Calculated properties

Hf2Pt2AlSb [#122] by HSE06 → calculated minimum direct band gap 1.362 eV
BaMgHg2Al2 [#164] by LDA → volume 24 Å3/atom
SeO2 (selenious anhydride) [#26], uniaxially strained by +3% along [010], zero transverse strain by HSE06+D3 → average nearest-neighbor distance 1.675 angstrom, shortest O nearest-neighbour distance 1.615 angstrom, longest O bond length in the first coordination shell 1.794 angstrom
CoSi (cobalt monosilicide) [#62], under biaxial strain of -2.4% in the (001) plane by PBEsol → volume 11 Å3/atom
Cr2O3 (chromium sesquioxide) [#167] by PBEsol (remark: not the ground state; without LO-TO splitting) → top zone-centre optical mode 601 cm-1
AlPbO3 [#162], uniaxially strained by +1% along [11-20], zero transverse strain by HSE06 → calculated band gap Eg 1.4 eV
ZrIrAgIn [F-43m] by r2SCAN → ΔEf -0.4 eV atom⁻¹
Na2Li2SnO4 [#12] by DD-r2SCANH → calculated band gap Eg 5.7 eV
SnHg2ZnS4 [#121] by PBEsol0+SOC → volume 25 Å3/atom
rutile plumbic oxide, under biaxial strain of +2.4% in the (100) plane by HSE06 → strain energy Es 7.622 meV per atom, ⟨σ∥⟩ (tension positive) 3.850 GPa
TaFePtPd [#119], under biaxial strain of +2% in the (001) plane by HSEsol → calculated band gap Eg 0.0 eV
Rh2CuPb [#225] by r2SCAN-L → density of states N(E) averaged over approximately EF ± 0.2 eV 0.413 states/eV per atom, average Fermi velocity 4.953 10⁵ m/s
LaNi2Ga5 [Immm] by PBEsol → polycrystalline transverse sound velocity 2.692 km/s, θD from the mean sound velocity 350.4 K
Bi4Sb2S3 [#164] by LDA → volume 27 Å3/atom
In2GeTe4 [C2/m] by PBEsol → ⟨d⟩ from the In site to its 6 NNs 3.007 angstrom
Ba4SbAs3O14 [#12] by r2SCAN → volume 13 Å3/atom
ScZr2N2 [#71] by HSE06 → calculated band gap Eg 0.0 eV
Sr2CuO3 [Immm] by PBEsol → volume 14 Å3/atom [measured: volume = 14.54 Å³/atom (diffraction)]
Hf2PtS5Se [#156], under uniaxial strain of +1% in the [1-100] direction by r2SCAN+D3(BJ) → average Poisson strain -0.244 %
IrRhAl2 [#67] by HSE06 → calculated band gap Eg 0.0 eV
CuPd2In [Fm-3m], on the lattice of HfPd2In by optB88-vdW → lowest zone-center optical phonon frequency (negative if imaginary) 78.00 cm-1
AgPbAsO4 [P-1] by PBEsol → εs 16
SbS2 [#12], under biaxial strain of -0.5% in the (001) plane by r2SCAN+D3(BJ) → a-axis length 13.61 angstrom, cell parameter along the b axis 3.903 angstrom, lattice constant c 5.510 angstrom, volumetric mass density 4.468 g cm⁻³, average nearest-neighbor distance 2.321 angstrom, shortest S nearest-neighbour distance 2.060 angstrom
Cd3Mg2S3Se2 [R3m] by r2SCAN → volume 26 Å3/atom
2H-vanadium(IV) selenide by r2SCAN+rVV10 (remark: without LO-TO splitting) → top zone-centre optical mode 357 cm-1
CaMgZn2Cd [#119] by r2SCAN → volume 22 Å3/atom
ZrIn2Ga [P4/mmm] by r2SCAN → electrical resistivity at 300 K 21 μΩ-cm
Ti2FeIr2PdAl2 [#115], under biaxial strain of -2% in the (001) plane by SevenNet-l3i5 (machine-learned potential) → volume 14 Å3/atom
NbGa3 [I4/mmm], -0.8% uniaxial strain along [001] by PBEsol → volume 15 Å3/atom [measured: unstrained NbGa3 (I4/mmm): volume = 15.65 Å³/atom (293 K, diffraction)]
Sr9Te2Se [C2/m] by MACE-MPA-0 (machine-learned potential) → volume 47 Å3/atom
AlNb2Mo3 [#65] by r2SCAN (remark: without LO-TO splitting) → top zone-centre optical mode 343 cm-1
GeClBr [#62] by r2SCAN+rVV10 → volume 27 Å3/atom